Calculated properties

With HSE06, we obtain for Al<sub>2</sub>Pd in Fm-3m, no. 225 (+3.6% biaxial strain in the (001) plane, other dimensions held) (remark: without LO-TO splitting) a top optical phonon of 262 cm⁻¹.
Calculations on Br<sub>4</sub>HgV in C2/m, no. 12 with LDA (remark: not the ground state) yield a density of states within about 0.2 eV of the Fermi level of 0.624 states/eV per atom, a spin polarisation near the Fermi level of 81.18 % and a largest spin moment on one atom of 2.446 μB.
With r2SCAN, we obtain for AsP<sub>2</sub>Sc<sub>4</sub>Te in Cmmm, no. 65 a lattice constant a of 7.803 Å, a lattice constant b of 10.99 Å, a lattice constant c of 3.881 Å, a density of 4.432 g/cm³ and a mean distance to the nearest neighbour of 2.700 Å.
With MACE-MPA-0 (machine-learned potential), we obtain for AgPd<sub>2</sub>Sc<sub>3</sub> in P4/mmm, no. 123 (remark: without LO-TO splitting) a top optical phonon of 192 cm⁻¹.
With PET-OMAD-S (machine-learned potential), we obtain for GeSiTi<sub>2</sub> in Pmmm, no. 47 a lowest optical phonon at the zone centre (negative if imaginary) of 118.4 cm⁻¹.
Calculations on O<sub>6</sub>Sc<sub>2</sub>SnSr in R3, no. 146 with r2SCAN (remark: doubtful) yield a hole mass (harmonic mean over directions) of 2.449 m_e.
With HSE06, we obtain for Be<sub>3</sub>HgTe<sub>4</sub> in P-43m, no. 215 (+1.5% biaxial strain in the (110) plane) a calculated band gap of 1.69 eV.
With HSE06, we obtain for Al<sub>3</sub>GaN<sub>4</sub> in P-4m2, no. 115 (-2.4% biaxial strain in the (001) plane) a calculated smallest direct gap of 4.716 eV. When Al0.75Ga0.25N (alloy, wurtzite, P63mc) is measured, the band gap is 5.25 eV (film, 300 K, deep-UV photoluminescence).
With WC, we obtain for CaTe<sub>6</sub>Zn<sub>5</sub> in P3m1, no. 156 a calculated smallest direct gap of 1.026 eV.
With r²SCAN+rVV10, we obtain for CuHf<sub>2</sub>Ir in Fm-3m, no. 225 a density of states within about 0.2 eV of the Fermi level of 0.608 states/eV per atom.
Calculations on Be<sub>2</sub>P<sub>3</sub>Pb<sub>2</sub>Sb in C2, no. 5 (on the lattice of Be2Sn2P3Sb) with r2SCAN yield a density of states within about 0.2 eV of the Fermi level of 0.051 states/eV per atom.
With optB88-vdW, we obtain for InGa3AlP5 in Imm2 (remark: doubtful: it includes the strain energy of another functional's geometry) an energy of formation of -0.44 eV per atom.